Computed values

Crystal & Space group & System & experimental value & Theory & Result \\
\hline
P3N3Br6 & Cm, #8 & - & - & r2SCAN+D4 & E_form -0.39 eV/atom \\
LiLuI4 & P2/c & - & - & DFT-HSE06 & calculated minimum vertical gap between the valence and conduction bands 3.98 eV \\
RbLiAl2Se4 & Cc & - & - & PBE0 & calculated minimum vertical gap between the valence and conduction bands 4.54 eV; density ρ 3.48 g/cc \\
NaCrVO4 (sodium chromium vanadium oxide) & Imma, #74 & - & - & DFT-r2SCAN & maximum local magnetic moment 2.42 μB; volume magnetization μ0M 0.30 T \\
Cs2Au4Si & F-43m & - & - & DFT-PBE & cell volume per atom 31.0 Å^3/atom \\
Hf5CuAu4 & P4/n & - & - & DFT-PBE & net spin moment 0.00 μB/atom \\
Be2GaAsTe2 & P3m1, #156 & - & - & r2SCAN+rVV10 & density ρ 5.15 g/cc; ΔE vs. competing phases 12 meV per atom; atomisation energy per atom 3.59 eV/atom \\
Ni2FeAl & Fm-3m & - & - & DFT-r2SCAN & maximum local magnetic moment 3.09 μB; volume magnetization μ0M 0.94 T; absolute spin polarisation at the Fermi level 63 %; energy of the lowest non-ferromagnetic order relative to the ferromagnetic state 15.6 meV per magnetic atom \\
K3O(NO2) & Pmm2 & - & - & r2SCAN+rVV10 & density ρ 2.21 g/cc; ΔE vs. competing phases 73 meV per atom; atomisation energy per atom 3.38 eV/atom \\
Cs2NiSb2 (cesium nickel antimonide) & Cmcm, #63 & - & - & DFT-r2SCAN & cell volume per atom 38.0 Å^3/atom \\
Ba2ScOsO6 (barium scandium osmium oxide) & Cmcm, #63 & - & - & DFT-r2SCAN & density ρ 7.34 g/cc; atomisation energy per atom 6.07 eV/atom \\
RbLuS2 (rubidium lutetium sulfide) & R-3m, #166 & - & RbLuS2 (R-3m): band gap 4.0 eV (doped, band edge in photoluminescence excitation) & DFT-HSE06 & calculated band gap 3.23 eV \\
KIn2F7 (potassium indium fluoride) & Cmmm, #65 & - & KIn2F7 (P21/m): density 4.58 g/cm³ (single crystal, measured density) & DFT-r2SCAN & density ρ 4.91 g/cc; ΔE vs. competing phases 29 meV per atom; atomisation energy per atom 4.05 eV/atom \\
potassium thioantimonate & I-43m, #217 & no spin & - & DFT-PBE & calculated band gap 2.11 eV \\
OsSi4As3P & P1, #1 & - & - & DFT-r2SCAN & density ρ 5.60 g/cc; atomisation energy per atom 4.55 eV/atom \\
CsNaZrS3 (cesium sodium zirconium sulfide) & Cmcm, #63 & - & - & r2SCAN+rVV10 & density ρ 3.34 g/cc; ΔE vs. competing phases 37 meV per atom; atomisation energy per atom 4.57 eV/atom \\
Mn2PdTe3 (manganese palladium telluride) & P-6m2, #187 & - & - & r2SCAN+rVV10 & cell volume per atom 23.2 Å^3/atom \\
NiHfWO6 (nickel hafnium tungsten oxide) & P42nm, #102 & - & - & derived from a Pourbaix diagram (r2SCAN+U, with tabulated energies of ions and oxides) & max. ΔG_pbx per Ni atom (pH 0, 1.23 to 1.8 V) 1.26 eV \\
K2C2 & Pnma & - & - & r2SCAN, under hydrostatic pressure & bulk modulus K under hydrostatic loading 20 GPa \\
Cu3PO4 & Pmn21 & - & - & DFT-r2SCAN & cell volume per atom 11.5 Å^3/atom \\
trifluorochlorosilane & R3m, #160 & - & - & r2SCAN+rVV10 & cell volume per atom 19.4 Å^3/atom \\
Rb2Bi2(SeO3)3F2 & Cm, #8 & - & - & r2SCAN+rVV10 & bulk elastic modulus 47 GPa \\
intermetallic LaGdAu & I4mm, #107 & - & - & DFT-r2SCAN & cell volume per atom 28.8 Å^3/atom \\
europium(II) metaborate & Pbcn, #60 & - & - & DFT-r2SCAN & calculated band gap 0.34 eV \\
BiGaO3 (bismuth gallium oxide) & Pcca, #54 & - & - & DFT-PBE & net spin moment 0.00 μB/atom \\
rhombohedral ZnIn2S4 & R3m & - & - & DD-r2SCANH with spin-orbit coupling & energy by which the lowest direct gap exceeds the band gap with the DD-r2SCANH functional 0.00 eV \\
Fe2SbO6 & P42nm & - & - & DFT-r2SCAN & density ρ 5.94 g/cc; ΔE vs. competing phases 34 meV per atom; atomisation energy per atom 4.72 eV/atom \\
Sr4Ca2Au2Pb & Immm & - & - & DFT-r2SCAN & cell volume per atom 34.9 Å^3/atom \\
TiAs2S5 & C2, #5 & - & - & r2SCAN+rVV10 & net spin moment 0.00 μB/atom \\
LiCoGe & P-3m1 & - & - & DFT-r2SCAN & maximum local magnetic moment 0.84 μB; volume magnetization μ0M 0.00 T; absolute spin polarisation at the Fermi level 0.0 %; energy of the lowest non-ferromagnetic order relative to the ferromagnetic state -14 meV per magnetic atom \\
Sr(OH)2·H2O & Cm & - & - & r2SCAN+rVV10 & density ρ 2.95 g/cc; ΔE vs. competing phases 28 meV per atom; atomisation energy per atom 4.13 eV/atom \\
LiLaOS & P4/nmm, #129 & - & - & r2SCANh & cell volume per atom 17.6 Å^3/atom \\